Calculated properties

compound	symmetry	case	method	remark	result	experiment
VSe<sub>2</sub>	-	atomically thin sheet	DFT-PBE	-	electronic DOS in a window of about ±0.4 eV centered on the Fermi energy 0.595 states/eV per atom; electron spin polarization in an energy window around E<sub>F</sub> 7.50 %; largest atomic spin magnetic moment 0.682 μ_B	-
HfSn	R-3m	-	PET-MAD-S 1.6 (machine-learned potential)	-	volume 22.1 A^3/atom	HfSn (P213): volume = 21.88 Å³/atom (diffraction)
Y<sub>3</sub>InO<sub>6</sub>	Pc	-	PBE0	doubtful: it includes the strain energy of another functional's geometry	mixing energy relative to In<sub>2</sub>O<sub>3</sub> and Y<sub>2</sub>O<sub>3</sub> in the Pbcn structure 8.127 meV/atom	-
InAl<sub>2</sub>P<sub>3</sub>	P3m1	-	PET-OMat-S (machine-learned potential)	-	formation enthalpy -0.47 eV/atom	-
δ′-Ti2N	I41/amd	-	DFT-PBEsol	-	lattice parameter along the a axis 4.108 Å; cell length c 8.775 Å; mass per unit volume 4.922 g/cc; mean distance to the closest neighbouring atom 2.031 Å; shortest interatomic distance d<sub>min</sub> 2.031 Å	a = 4.226, c = 8.452 Å (tetragonal ordered, annealed at 800 K); Ti2N (P42/mnm): density = 4.913 g/cm³ (X-ray density)
(10-10) TaNb<sub>2</sub>N<sub>3</sub> surface	P-62m	13.4 Å thick film	r²SCAN+rVV10	doubtful: it includes the strain energy of another functional's geometry	surface energy per unit area 3.19 J/m^2	-
WMoIn2As2	C2/m	(100) surface, 18.7 Å film	PET-OMat-S (machine-learned potential)	-	surface energy per unit area 0.20 J/m^2	-
K<sub>2</sub>NaAlF<sub>6</sub>	Fm-3m	V<sub>K</sub><sup>0</sup> defect, 40 atoms/cell	LAK	-	net μ<sub>spin</sub> per cell 0.992 μ_B; largest atomic spin magnetic moment 0.041 μ_B	-
InCu3O2	P2	(100) surface, 9.1 Å film	DFT-PBE	-	calculated band gap 0.00 eV	-
AlBN2	R3m	(11-20) surface, 8.6 Å film	DFT-PBEsol	doubtful: it includes the strain energy of another functional's geometry	surface energy per unit area 1.34 J/m^2	-
FeNi2Br6	C2/m	-	DFT-PBEsol	-	total magnetic moment per atom 0.89 Bohr magnetons per atom	-
(100) Pd<sub>2</sub>Co<sub>3</sub>NiO<sub>6</sub> surface	C2/m	14.2 Å thick film	DFT-PBE	doubtful	electronic DOS in a window of about ±0.2 eV centered on the Fermi energy 0.357 states/eV per atom	-